thallium indium sulfide (Tl7InS4) (space group #156) | HSE06 | bulk modulus: 11 GPa
intermetallic PdSn (space group #194) | AM05 | lowest optical phonon at the zone centre (negative if imaginary): 111.2 cm⁻¹
SrRhGa (space group P4/nmm), -1.5% biaxial strain in the (001) plane | HSE06 | volume: 24.0 Å³ per atom
intermetallic Pt9Al2Sn (space group #164) | PBEsol | elastic constant C33: 391.6 GPa | elastic constant C44: 89.35 GPa | Poisson's ratio (Hill average): 0.326 | longitudinal speed of sound in a polycrystal: 4.604 km/s | transverse speed of sound in a polycrystal: 2.338 km/s | elastic Debye temperature: 315.9 K
scandium zirconium nitride (ScZr3N) (space group #221) | PBEsol | energy of formation: -0.81 eV per atom
BaGe2Sn3 (space group #191) | SevenNet-0 (machine-learned potential) (remark: without LO-TO splitting) | top optical phonon: 117 cm⁻¹
Pb2CGe (space group #122) | PBEsol | volume: 24.1 Å³ per atom
indium gallium aluminum antimonide (InGa2Al3Sb6) (space group #156), under an applied pressure of 3 GPa | r2SCAN | lowest optical phonon at the zone centre (negative if imaginary): 28.00 cm⁻¹
K4GaI5 (space group I4) | PBEsol | hole mass (harmonic mean over directions): 1.061 m_e | shear modulus (Hill average): 6.19 GPa | Young's modulus (Hill average): 15.96 GPa | elastic constant C11: 28.84 GPa | elastic constant C12: 7.61 GPa
copper mercury titanium sulfide (Cu2HgTiS4) (space group #121) | HSE06 | theoretical smallest direct gap: 1.468 eV
intermetallic CaLaMg4 (space group #71) | r2SCAN | density: 2.622 g/cm³ | mean distance to the nearest neighbour: 3.211 Å | lattice constant a: 5.345 Å | lattice constant b: 7.148 Å | lattice constant c: 9.158 Å | mean distance from the Mg site to its first shell of neighbours: 3.324 Å
cesium lead tribromide (CsPbBr3) (space group #140) | HSE06 | volume: 41.3 Å³ per atom [experimental value: CsPbBr3 (Pnma): volume 39.83 Å³/atom (diffraction)]
Zn7S4TeSe2 (space group #8) | HSE06 | energy of formation: -0.87 eV per atom
intermetallic FeZn2 (space group #63) | r2SCAN | volume: 13.1 Å³ per atom
scheelite-type ScVO4 (space group I41/a) | PBEsol+U | theoretical band gap: 2.61 eV [experimental value: ScVO4 (I41/amd): optical gap 3.49 eV (77 K, lowest band of the luminescence excitation spectrum)]
Nb5C2N3 (space group #187) | PBEsol | density of states within about 0.2 eV of the Fermi level: 0.436 states/eV per atom | shear modulus (Hill average): 189.4 GPa | Young's modulus (Hill average): 473.4 GPa | elastic constant C11: 556.0 GPa | elastic constant C12: 207.1 GPa | elastic constant C13: 129.6 GPa
Mg2HfS3O (space group #8) | r2SCAN (remark: doubtful) | mean electron mass: 1.82 electron masses
Ga2Al2As3Sb (space group R3m) | PBEsol | shear modulus (Hill average): 37.14 GPa | Young's modulus (Hill average): 93.62 GPa | elastic constant C11: 120.8 GPa | elastic constant C12: 40.95 GPa | elastic constant C13: 32.90 GPa | elastic constant C33: 130.5 GPa
GeSi5C6 (space group #156) | PET-OMat-S (machine-learned potential) | mean lattice thermal conductivity at 300 K: 187.4 W/(m K) | lattice thermal conductivity across the c axis at 300 K: 231.5 W/(m K) | lattice thermal conductivity along the c axis at 300 K: 99.32 W/(m K) | mean lattice thermal conductivity at 300 K with a single isotope of each element: 235.6 W/(m K)
AgRu2 (space group P63/mmc) | PBEsol | resistivity times mean free path, ρλ (along c): 10.14 10⁻¹⁶ Ω m²
ZnWN2 (space group P63/mmc) | LDA (remark: doubtful: the gap is so narrow that the bands may be inverted) | mean electron mass: 0.44 electron masses
SrTaNO2 (space group #99) | r2SCAN | lattice constant a: 3.972 Å | lattice constant c: 4.274 Å | density: 7.746 g/cm³ | mean distance to the nearest neighbour: 2.083 Å | mean distance from Sr to its 12 nearest neighbours: 2.892 Å
LaAuNiZn (space group R3m) | r2SCAN | energy of formation: -0.50 eV per atom
MgZn3Se3Te (space group #156), biaxially strained by +1% in the (11-20) plane | r2SCAN | lowest optical phonon at the zone centre (negative if imaginary): 40.24 cm⁻¹
PtPd5 (space group P-6m2) | PBEsol | resistivity times mean free path, ρλ (in the basal plane): 3.863 10⁻¹⁶ Ω m² | resistivity times mean free path, ρλ (along c): 6.606 10⁻¹⁶ Ω m² | Poisson's ratio (Hill average): 0.393 | longitudinal speed of sound in a polycrystal: 4.543 km/s | transverse speed of sound in a polycrystal: 1.910 km/s | elastic Debye temperature: 262.6 K
manganese nickel silicide (MnNiSi4) (space group #123) | HSE06 (remark: without LO-TO splitting) | top optical phonon: 540 cm⁻¹
Cd2HgZnSe4 (space group P-4m2) | PBEsol | bulk modulus: 55 GPa
Hf3TeSe8 (space group #166) | r²SCAN-L (remark: doubtful: it includes the strain energy of another functional's geometry) | energy of formation: -1.09 eV per atom
strontium tin sulfide (SrSnS3) (space group #12) | HSEsol | theoretical smallest direct gap: 1.429 eV | hole mass (harmonic mean over directions): 0.575 m_e
LiAg2SbS4 (space group #82), uniaxial strain ∥ [110]: +0.5% | r2SCAN | energy relative to the unstrained cell: 0.078 meV/atom | uniaxial stress, positive in tension: 0.212 GPa
TaSb4 (space group C2/c) | rMS-RPBEl | energy of formation: 0.15 eV per atom
BaCdPH (space group #186) | r2SCAN | theoretical smallest direct gap: 1.757 eV